First-principles data

PET-OMat-S (machine-learned potential) gives Ge2SiN4 (R3m) (+1.5% biaxial strain in the (0001) plane) a volume of 9.9 Å³ per atom.

r2SCAN meta-GGA predicts that Nb4CN3 (P3m1, #156) (ε_biax = -2.25% in the (0001) plane) has a volume of 13.2 Å³ per atom.

GFN1-xTB (tight binding) gives In3Al2NP4 (R3m, #160) a volume of 22.4 Å³ per atom.

rigid-ion Morse (force field) gives Zr3TiO8 (P-4m2, #115) (remark: doubtful) a volume of 10.8 Å³ per atom.

DFT (PBE) gives Ti3VSi4 (Pmmm, #47) (ε_biax = +1.5% in the (010) plane) a volume of 14.4 Å³ per atom.

DFT (PBEsol) gives TiNbGe2Si2 (C2, #5) a volume of 14.9 Å³ per atom.

PET-OMat-S (machine-learned potential) predicts that zinc-blende GaSb (F-43m) has a volume of 30.0 Å³ per atom.

SevenNet-0 (machine-learned potential) predicts that TiTaC2 (R-3m, #166) has a volume of 10.7 Å³ per atom.

r2SCAN meta-GGA predicts that Ta4VN5 (P-6m2, #187) has a volume of 10.4 Å³ per atom.

DFT (PBE) predicts that TiSiC2 (P6_3mc, #186) has a volume of 11.8 Å³ per atom.

DFT-LDA predicts that RuO4 (C2/c, #15) (at p = 4 GPa) has a volume of 11.6 Å³ per atom.

PET-OMat-S+D3(BJ) (machine-learned potential) gives RbNa5S6 (Amm2) a volume of 23.6 Å³ per atom.

DFT (PBEsol) gives Si5Ge2Sn3 (R3m) (-1.5% biaxial strain in the (0001) plane) a volume of 23.9 Å³ per atom.

Measurements on ZrRh (Pm-3m) at ambient pressure find a volume of 17.24 Å³/atom (diffraction). DFT (PBE) predicts that B2 ZrRh (at p = 4 GPa) has a volume of 17.5 Å³ per atom.

Experiment gives LuAuSn (F-43m) at ambient pressure a volume of 23.58 Å³/atom (diffraction). DFT (PBE) predicts that LuAuSn (F-43m) (at 2 GPa) has a volume of 24.0 Å³ per atom.

PBE+U gives Sr8VPt3O16 (I-4, #82) a volume of 14.3 Å³ per atom.